Simulation summary

When hexagonal ordered W0.75Mo0.25S2 in P-6m2, #187 is calculated with DFT (LDA), the calculated E_g (direct) is 1.565 eV. In experiments on W0.75Mo0.25S2 (alloy, P63/mmc), the optical gap is 1.9 eV (1 layer, reflectance contrast at room temperature).
When trigonal Li2SrS2 in P-3m1, #164 (constrained to the Li2SrSe2 lattice) is calculated with evGW0@PBEsol, the calculated E_g (direct) is 4.922 eV.
When orthorhombic Ca2MgO3 in Immm, #71 is calculated with mBEEF, the calculated E_g (direct) is 5.082 eV.
When orthorhombic InGa3P2Sb2 in Amm2, #38 is calculated with TASK, the calculated E_g (direct) is 0.454 eV.
We ran M11-L on tetragonal BSi2As in I-42d, #122 and found that its calculated E_g (direct) is 0.785 eV.
When In2GaAl2As5 in I-4m2 (on the lattice of In2GaAl2P5) is calculated with GW (G0W0 from HSE06), the calculated E_g (direct) is 1.931 eV.
When InVO4 in Pnc2 (on the lattice of InNbO4) is calculated with hybrid DFT (HSE06), the calculated E_g (direct) is 3.502 eV.
We ran hybrid DFT (HSE06) on rhombohedral Na2SnGeCl6 in R3, #146 (-0.5% uniaxial strain parallel to [1-100]) and found that its calculated E_g (direct) is 4.731 eV.
When gamma-CsPbI3 in Pnma, #62 (under biaxial strain of -0.5% in the (001) plane) is calculated with hybrid DFT (HSE06), the calculated E_g (direct) is 3.311 eV, the energy relative to the unstrained structure is 0.150 meV/atom and the mean in-plane normal stress in the tension-positive convention is -0.101 GPa.
When cubic Li2TlSb in Fm-3m, #225 is calculated with mTASK, the calculated E_g (direct) is 0.771 eV.
When triclinic LaTeO3F in P-1, #2 (+0.5% uniaxial strain parallel to [100]) is calculated with hybrid DFT (HSE06), the calculated E_g (direct) is 5.136 eV.
When triclinic MgTlAlSeTe3 in P1, #1 is calculated with TM, the calculated E_g (direct) is 0.856 eV.
We ran TPSSh on trigonal TlNaAg2Se2 in P-3m1, #164 (constrained to the KNaAg2Se2 lattice) and found that its calculated E_g (direct) is 0.495 eV.
We ran B3LYP on monoclinic TiSnS2Te2 in C2, #5 and found that its calculated E_g (direct) is 2.145 eV.
We ran GW (G0W0 from HSE06) on rhombohedral CsYSeTe in R3m, #160 and found that its calculated E_g (direct) is 3.110 eV.
We ran DFT (LDA) on rhombohedral ScNaTe2 in R3m, #160 (constrained to the ScAgTe2 lattice) and found that its calculated E_g (direct) is 1.323 eV.
We ran SCAN on Al5As3O3 in Pmm2 and found that its calculated E_g (direct) is 0.294 eV.
We ran DFT (LDA) on tetragonal MgCl2 in P42/mnm, #136 and found that its calculated E_g (direct) is 4.286 eV. In experiments on MgCl2 (R-3m), the band gap is 7.5 eV (estimated from Cl K X-ray emission and absorption spectra).
We ran hybrid DFT (HSE06) on trigonal CsGaSbH in P3m1, #156 and found that its calculated E_g (direct) is 1.247 eV.
We ran DFT (r2SCAN) on LiNbO3-type ZnSnO3 in R3c, #161 (+1.5% uniaxial strain parallel to [0001]) and found that its calculated E_g (direct) is 1.926 eV. In experiments on unstrained ZnSnO3 (R3c), the band gap is 3.4 eV.
When HfSiO4 in I41/amd (at 5 GPa) is calculated with hybrid DFT (HSE06), the calculated E_g (direct) is 7.270 eV.
We ran HISS on rhombohedral Cs3Rb2LiSb2 in R-3m, #166 and found that its calculated E_g (direct) is 1.857 eV.
We ran WC on rhombohedral CdBi2PbO6 in R3, #146 and found that its calculated E_g (direct) is 1.908 eV.
We ran hybrid DFT (HSE06) on half-Heusler TiPtGe (under biaxial strain of +0.8% in the (001) plane) and found that its calculated E_g (direct) is 2.567 eV, its energy relative to the unstrained structure is 1.560 meV/atom and its mean in-plane normal stress in the tension-positive convention is 1.670 GPa.
When gamma-GeTe in Pnma, #62 (under biaxial strain of +1% in the (001) plane) is calculated with DFT (LDA), the calculated E_g (direct) is 0.578 eV.
We ran r2SCAN+rVV10 on Rb2FCl in R-3m (on the lattice of Cs2FCl) and found that its calculated E_g (direct) is 4.857 eV.
When MoSi2-type FeAl2 in I4/mmm, #139 is calculated with PBE0, the calculated E_g (direct) is 2.264 eV.
We ran HISS on trigonal Ga5AlP3Sb3 in P3m1, #156 and found that its calculated E_g (direct) is 0.304 eV.
We ran DFT (r2SCAN) on CaGeCl4 in C2/m and found that its calculated E_g (direct) is 3.483 eV.
We ran HSE12 on Ba3SrHf4O12 in Amm2 (+2.4% biaxial strain in the (001) plane) and found that its calculated E_g (direct) is 5.631 eV.
We ran PBE0 on In2Al3Sb4As in R3m and found that its calculated E_g (direct) is 1.202 eV.
When orthorhombic HfSn2GeO8 in Cmm2, #35 is calculated with GW (G0W0 from r2SCAN), the calculated E_g (direct) is 3.946 eV.